Computed values

| Formula | Space group | Case | Method | Remark | Result | expt. |
|---|---|---|---|---|---|---|
| MnPS3 | - | sheet, -0.75% biaxial strain in its plane | DFT (PBE) | - | electron affinity (EA) 5.17 eV | - |
| PbFCl-type SrFI | - | - | SevenNet-0 (machine-learned potential) | doubtful: it relaxed to a cell whose proportions differ from the given one's by over 8% | V/N 29.9 Å3/atom | - |
| Mg3HgS2Se2 | Cm | - | DFT (PBE) | - | V/N 25.8 Å3/atom | - |
| ordered AlSb$_{0.5}$As$_{0.5}$ | Pmn2$_1$, No. 31 | - | DFT (PBE) | - | calculated direct band gap 1.038 eV | - |
| Ba$_2$FeNbO$_6$ (barium ferroniobate) | Pmm2, No. 25 | - | r2SCAN meta-GGA | - | DOS near E$_F$ (about ±0.2 eV) 0.136 states/eV per atom; DOS spin polarization near E$_F$ -63.12 %; maximum atom-resolved spin moment 3.983 Bohr magnetons | - |
| Hf$_2$ZrTiS$_8$ | P2/m, No. 10 | +4.5% axial strain in the [010] direction | r2SCAN+rVV10 | - | elastic strain energy 17.85 meV/atom; σ (uniaxial, tension positive) 5.668 GPa | - |
| α-Ga2O3 | R-3c | +2% uniaxial strain along [0001], other dimensions held | HSE06@PBE | - | calculated direct band gap 4.340 eV | unstrained Ga2O3 (α (corundum), R-3c): smallest direct gap 5.3 eV |
| ordered Zr$_{0.5}$Hf$_{0.5}$O$_2$ | P2$_1$/c, No. 14 | -0.75% axial strain in the [001] direction | MACE-MPA-0+D3(BJ) (machine-learned potential) | - | V/N 12.8 Å3/atom | - |
| Hf$_6$ZrN$_7$ | C2/m, No. 12 | (001) plane strained biaxially by +2.4% | DFT (PBE) | - | V/N 12.1 Å3/atom | - |
| ZrTiN$_2$I$_2$ | Pmm2, No. 25 | - | PBE+D3(BJ) | - | D$_{calc}$ 5.253 g/cm^3; average nearest-neighbour interatomic distance 2.336 Å; cell parameter a 3.626 Å; cell parameter along the b axis 4.015 Å; c-axis length 9.138 Å; mean bond length between the I site and its 2 nearest neighbours 2.883 Å | - |
| InAlS3 | R-3 | - | WC | - | V/N 19.8 Å3/atom | - |
| Ti$_5$Nb | Pmm2, No. 25 | - | DFT (PBEsol) | - | cell parameter a 2.775 Å; cell parameter along the b axis 4.555 Å; c-axis length 7.897 Å; D$_{calc}$ 5.527 g/cm^3; average nearest-neighbour interatomic distance 2.675 Å | - |
| Mg2AsCl | P3m1 | +1.2% biaxial strain in the (0001) plane | PBE+D3(BJ) | - | V/N 23.2 Å3/atom | - |
| InPS$_4$ | I$\bar{4}$, No. 82 | - | PET-OMAD-S (machine-learned potential) | - | V/N 24.0 Å3/atom | volume 23.87 Å³/atom (diffraction) |
| Li2NiCo3O8 | R3m | - | DFT (PBE) | - | magnetization M 0.06 Bohr magnetons per atom | - |
| Li2H6SeSO10 | P1, No. 1 | +1.6% biaxial strain in the (010) plane | HSEsol | - | calculated band gap 6.04 eV | - |
| Rb$_2$AgInF$_6$ | Fm$\bar{3}$m, No. 225 | with the lattice vectors of Cs$_2$AgInF$_6$ | DFT (PBEsol) | - | CBM effective mass 0.45 m_e | - |
| willemite-II trisilicon tetranitride | I$\bar{4}$3d, No. 220 | - | revPBE | doubtful: it includes the strain energy of another functional's geometry | energy relative to the P63/m phase 107.3 meV/atom | - |
| ordered Ge$_{0.5}$Si$_{0.5}$C | P$\bar{6}$m2, No. 187 | pressure: 6 GPa | rev-vdW-DF2 | - | calculated direct band gap 1.426 eV | - |
| HgGaSSe | P$\bar{6}$m2, No. 187 | - | HSE06 hybrid DFT | - | calculated band gap 0.71 eV | - |
| rock-salt gallium mononitride | Fm$\bar{3}$m, No. 225 | - | DFT (PBEsol) | - | V/N 9.4 Å3/atom | GaN (P63mc): volume 11.52 Å³/atom (diffraction) |
| HfNbSi2O8 | I-4m2 | - | MACE-MPA-0 (machine-learned potential) | - | enthalpy of formation -3.03 eV/atom | - |
| TaWMoN3 | R3 | +1.5% biaxial strain in the (0001) plane | DFT (PBE) | - | DOS near E$_F$ (about ±0.2 eV) 0.518 states/eV per atom; elastic strain energy 9.537 meV/atom; avg. in-plane stress (+ = tension) 9.424 GPa | - |
| Mg$_2$InAl$_3$O$_8$ | Cm, No. 8 | - | SevenNet-0 (machine-learned potential) | - | bulk modulus B 162 GPa | - |